AM05 run on A15 Nb3Al (Pm-3n), at 3 GPa finished: mean atomic volume = 16.7 Å^3/atom
PET-OMAD-S+D3(BJ) (machine-learned potential) run on CBr4N2S3 (Pna21) finished: mean atomic volume = 21.5 Å^3/atom
vdW-DF3-opt1 run on Cd3N2 (cadmium nitride) (P-3m1) finished: mean atomic volume = 15.1 Å^3/atom
r2SCAN run on SnTi5Si2 (I4/mcm) finished: mean atomic volume = 16.6 Å^3/atom
PBEsol run on Cd6Hg2S7Se (P3m1), (11-20)-plane biaxial strain: -1% finished: mean atomic volume = 25.2 Å^3/atom
r2SCAN+D3(BJ) run on MoNbSe4 (Pmmn) finished: mean atomic volume = 21.2 Å^3/atom
r2SCAN+D3(BJ) run on Sn3TiS8 (P3m1), uniaxial [1-100] strain of +1% finished: mean atomic volume = 22.3 Å^3/atom
SevenNet-0 (machine-learned potential) run on AuPrO3 (R-3c) finished: mean atomic volume = 13.9 Å^3/atom
SevenNet-0 (machine-learned potential) run on CaBeAsH (P3m1) finished: mean atomic volume = 15.1 Å^3/atom
MS-B86bl run on CaF2-type iron disilicide finished: mean atomic volume = 12.8 Å^3/atom [lab value: FeSi2 (P4/mmm): volume = 12.88 Å³/atom (diffraction)]
PBEsol run on InH3 (indium trihydride) (R-3c), 10 GPa finished: mean atomic volume = 8.7 Å^3/atom
MACE-MPA-0 (machine-learned potential) run on Cu5Fe3 (P2/m), 16 GPa finished: mean atomic volume = 11.0 Å^3/atom
MACE-MPA-0 (machine-learned potential) run on Ni2Ca2O5 (P4/mmm) finished: mean atomic volume = 11.9 Å^3/atom
BLYP run on AlPtLaO6 (P312), (10-10)-plane biaxial strain: -1% finished: mean atomic volume = 13.6 Å^3/atom
SevenNet-l3i5 (machine-learned potential) run on ZrHf3C2 (Pm), uniaxial [010] strain of +1% finished: mean atomic volume = 17.2 Å^3/atom
rVV10 run on Sn2PbS3 (I4/mmm) finished: mean atomic volume = 26.2 Å^3/atom
PBEsol run on Bi4SnCd3Cu4 (P-43m) finished: mean atomic volume = 22.5 Å^3/atom
GAM run on TiNb2Ca3O9 (P-3m1) finished: mean atomic volume = 12.7 Å^3/atom
GFN1-xTB (tight binding) run on Ge3SiC4 (P-6m2) (remark: doubtful: it relaxed to a cell whose proportions differ from the given one's by over 8%) finished: mean atomic volume = 18.4 Å^3/atom
r2SCAN run on TlMoF6 (R-3) (remark: doubtful: it relaxed to a cell whose proportions differ from the given one's by over 8%) finished: mean atomic volume = 18.2 Å^3/atom
PBEsol run on Sc2Ba2O5 (C2/m) finished: mean atomic volume = 16.2 Å^3/atom
MACE-MPA-0 (machine-learned potential) run on Mn5Te4 (I4/m) finished: mean atomic volume = 20.2 Å^3/atom
SevenNet-l3i5 (machine-learned potential) run on BiO2 (bismuth dioxide) (C2/c) finished: mean atomic volume = 14.9 Å^3/atom [lab value: volume = 13.98 Å³/atom (diffraction)]
HSE06 run on Zr2SnSrO6 (R3), 16 GPa finished: mean atomic volume = 12.7 Å^3/atom
AM05 run on CMn2 (P-3m1) finished: mean atomic volume = 9.5 Å^3/atom
PET-OMat-S (machine-learned potential) run on AgNi8In3 (R3m), +1.5% biaxial strain in the (10-10) plane finished: mean atomic volume = 13.9 Å^3/atom
PBEsol run on In2Ag3Cu3 (R-3m), (10-10)-plane biaxial strain: +1.5% finished: mean atomic volume = 15.9 Å^3/atom
PBEsol run on SrO (strontium oxide) (P63/mmc) finished: mean atomic volume = 20.0 Å^3/atom [lab value: SrO (Fm-3m): volume = 17.19 Å³/atom (298 K, diffraction)]
r2SCAN+rVV10 run on FeWV6 (Amm2), (001)-plane biaxial strain: +1% finished: mean atomic volume = 13.1 Å^3/atom
HISS run on AuScTe2 (R-3m) finished: mean atomic volume = 26.4 Å^3/atom
r2SCAN run on AlRbSe2O8 (P-3m1), 8 GPa finished: mean atomic volume = 13.4 Å^3/atom
r2SCAN-L run on InB3N2P2 (Pm) finished: mean atomic volume = 15.4 Å^3/atom